First-principles data

Within r2SCAN meta-GGA, AcNb$_{3}$O$_{9}$ [P2$_{1}$2$_{1}$2$_{1}$, No. 19] is found to have a ΔE$_{f}$ of -3.15 eV/atom.
Within HSE06 with spin-orbit coupling where it matters, averaged at 300 K, over all directions, AuScO2 [R-3m] is found to have a direction-averaged hole mass from HSE06 of 0.46 mₑ.
Li$_{2}$PbGeS$_{3}$ [R3m, No. 160] was studied in r2SCAN meta-GGA, where its volume equals 20.1 Å3/atom.
Hg$_{2}$GeSiP$_{4}$ [I$\bar{4}$2m, No. 121] was studied in r²SCAN+rVV10, where its rigidity modulus equals 37 GPa and its tensile modulus equals 96 GPa.
Within r²SCAN+rVV10, tetragonal Zn₂AsBr [I4̄2d] is found to have a mass density of 4.85 g/cm³, an energy relative to the most stable decomposition products of 17 meV/atom and an E$_{coh}$ per atom of 2.46 eV/atom.
NiAl$_{2}$O$_{4}$ [Imma, No. 74] was studied in r²SCAN+U, where its formation energy of a surface O vacancy equals 6.60 eV.
Within r²SCANh, beta-Ag$_{2}$Te is found to have a volume of 23.1 Å3/atom. In experiments on Ag2Te (P21/c), the volume is 22.56 Å³/atom (297 K, diffraction).
Cs$_{2}$NaYBr$_{6}$ [I4/m, No. 87] was studied in HSE06 hybrid DFT, where its calculated E$_{g}$ equals 5.51 eV.
The (30-31) surface of Zr3N [P6322] was studied in DFT-LDA, where its vacuum work function equals 3.35 eV.
Within r2SCAN meta-GGA, hexagonal Ta₆CsSi₆N₁₅ [P6̄2m] (remark: the magnetic order is undecided) is found to have a magnetic moment of 0.04 μB/atom.
TlCa2V3O10 [P21/m] was studied in HSE06 hybrid DFT, where its magnetic moment equals 0.00 μB/atom.
SrEr$_{2}$Te$_{4}$ [P2/m, No. 10] was studied in r²SCAN+rVV10, where its formation energy of a surface Te vacancy equals 4.12 eV.
rhombohedral SnCaN₂ [R3̄m] was studied in r²SCAN+rVV10, where its magnetic moment equals 0.00 μB/atom.
Ca2SeS [P-6m2] was studied in r2SCAN meta-GGA, where its ion-clamped dielectric constant (r²SCAN) equals 4.81.
NaAg$_{3}$Ge$_{2}$O$_{6}$ [P6$_{3}$22, No. 182] (gap: HSE06, wavelength: 589, thickness: 500) was studied in r²SCAN with independent particles and HSE06's gap, where absorption reaches 1 per μm (remark: by direct transitions alone, 1.58 eV above the indirect gap), where its optical absorption edge taken at α = 1 μm⁻¹ equals 3.39 eV.
Within r2SCAN meta-GGA, a neutral S vacancy in Sr4GeS2 [I41/amd] (S-rich) is found to have a defect formation energy of 5.00 eV.
Within r2SCAN meta-GGA, Pd9Zn3B [P21/c] is found to have a mass density of 10.47 g/cm³, an energy relative to the most stable decomposition products of 31 meV/atom, an E$_{coh}$ per atom of 4.04 eV/atom and a Fermi-level density of states of 0.33 per eV per atom.
Within r²SCAN+rVV10, AuGaTe$_{2}$ [P$\bar{4}$m2, No. 115] is found to have a rigidity modulus of 17 GPa and a tensile modulus of 46 GPa.
LiMn2Si2Te6 [R-3] was studied in r2SCAN meta-GGA, where its magnetic moment equals 0.82 μB/atom.
a (100)-oriented PdSn$_{4}$Te$_{4}$ surface [P$\bar{4}$3m, No. 215] was studied in r²SCAN+rVV10, where its ionization potential (IP) equals 4.26 eV.
Within r2SCAN meta-GGA, Zr$_{36}$Ga$_{18}$N$_{19}$ [P$\bar{6}$m2, No. 187] is found to have a ΔE$_{f}$ of -1.26 eV/atom.
Within r2SCAN meta-GGA, a (311)-oriented TiTa$_{3}$Si$_{2}$ surface [Cmmm, No. 65] is found to have a vacuum work function of 4.37 eV.
Within r2SCAN meta-GGA, Ni$_{2}$Th$_{7}$O$_{12}$ [Cmmm, No. 65] is found to have a ΔE$_{f}$ of -3.58 eV/atom.
Sc2Mg2Ru [I4/mmm] was studied in r²SCAN+rVV10, where its bulk modulus equals 66 GPa.